{"formula": "In3AsSb2", "sg": "I-4m2", "xc": "rSCAN", "volume per atom [A^3/atom]": 33.0}
{"formula": "cubic CsSnCl3", "sg": "Pm-3m", "xc": "DFT-PBEsol", "volume per atom [A^3/atom]": 33.7, "experimental value": "volume 33.35 Å³/atom (diffraction)"}
{"formula": "GaIn4P3Sb2", "sg": "R3m", "case": "biaxially strained by -1.5% in the (11-20) plane", "xc": "WC", "volume per atom [A^3/atom]": 27.9}
{"formula": "Al7GaN8", "sg": "Cmmm", "xc": "PET-OMat-S+D3(BJ) (machine-learned potential)", "volume per atom [A^3/atom]": 8.4}
{"formula": "MgLi2Sb", "sg": "P63/mmc", "xc": "DFT-PBEsol", "volume per atom [A^3/atom]": 21.7}
{"formula": "Ru4Ge3C", "sg": "R3", "case": "+1% axial strain in the [0001] direction", "xc": "DFT-PBE", "volume per atom [A^3/atom]": 14.0}
{"formula": "VTaO5", "sg": "P2/m", "case": "external pressure of 10 GPa", "xc": "MACE-MPA-0 (machine-learned potential)", "volume per atom [A^3/atom]": 12.1, "experimental value": "VTaO5 (Pnma) at ambient pressure: volume 16.19 Å³/atom (diffraction)"}
{"formula": "MoTa6", "sg": "C2/m", "case": "+2% axial strain in the [010] direction", "xc": "EAM (force field)", "volume per atom [A^3/atom]": 17.7}
{"formula": "GeSiAs2O", "sg": "Cc", "xc": "SevenNet-l3i5 (machine-learned potential)", "volume per atom [A^3/atom]": 21.0}
{"formula": "Ti", "sg": "Fm-3m", "case": "at 2 GPa", "xc": "MEAM (force field)", "volume per atom [A^3/atom]": 17.3, "experimental value": "Ti (P63/mmc) at ambient pressure: volume 17.66 Å³/atom (diffraction)"}
{"formula": "GaBP2", "sg": "P3m1", "case": "-2% axial strain in the [0001] direction", "xc": "revPBE", "volume per atom [A^3/atom]": 16.3}
{"formula": "WSSe", "sg": "P-3m1", "case": "biaxially strained by +1.5% in the (0001) plane", "xc": "PBE+D3(BJ)", "volume per atom [A^3/atom]": 19.1}
{"formula": "TiHfSe4", "sg": "P-4m2", "case": "external pressure of 6 GPa", "xc": "PET-OMAD-S (machine-learned potential)", "volume per atom [A^3/atom]": 20.5}
{"formula": "Zn3MgO4", "sg": "P3m1", "xc": "optB88-vdW", "volume per atom [A^3/atom]": 12.2}
{"formula": "monoclinic AlGaO3", "case": "+1.5% axial strain in the [010] direction", "xc": "DFT-PBE", "volume per atom [A^3/atom]": 10.5}
{"formula": "BaCaTi2O6", "sg": "Amm2", "xc": "DFT (r2SCAN)", "volume per atom [A^3/atom]": 12.2}
{"formula": "InLiTe2", "sg": "P3m1", "case": "biaxially strained by +0.75% in the (0001) plane", "xc": "LAK", "volume per atom [A^3/atom]": 35.2}
{"formula": "Pb3AgLa5", "sg": "P63/mcm", "case": "biaxially strained by +2.4% in the (10-10) plane", "xc": "DFT (r2SCAN)", "volume per atom [A^3/atom]": 33.5}
{"formula": "TaInAg2O5", "sg": "P4mm", "xc": "DFT-PBE", "volume per atom [A^3/atom]": 15.0}
{"formula": "TiZrO4", "sg": "C2/m", "case": "+1.6% axial strain in the [010] direction", "xc": "MACE-MPA-0+D3(BJ) (machine-learned potential)", "volume per atom [A^3/atom]": 13.7}
{"formula": "GaB7N4P4", "sg": "Pmm2", "case": "external pressure of 2 GPa", "xc": "GFN1-xTB (tight binding)", "volume per atom [A^3/atom]": 11.9}
{"formula": "Hf3Al3C5", "sg": "P63/mmc", "case": "+0.5% biaxial strain in the (0001) plane", "xc": "DFT-PBEsol", "volume per atom [A^3/atom]": 11.8}
{"formula": "ilmenite-type LiNbO3", "sg": "R-3", "xc": "SevenNet-0+D3(BJ) (machine-learned potential)", "volume per atom [A^3/atom]": 11.2, "experimental value": "volume 11.26 Å³/atom (diffraction)"}
{"formula": "InCuAg2Au", "sg": "R3m", "case": "external pressure of 2 GPa", "xc": "DFT-PBEsol", "volume per atom [A^3/atom]": 16.6}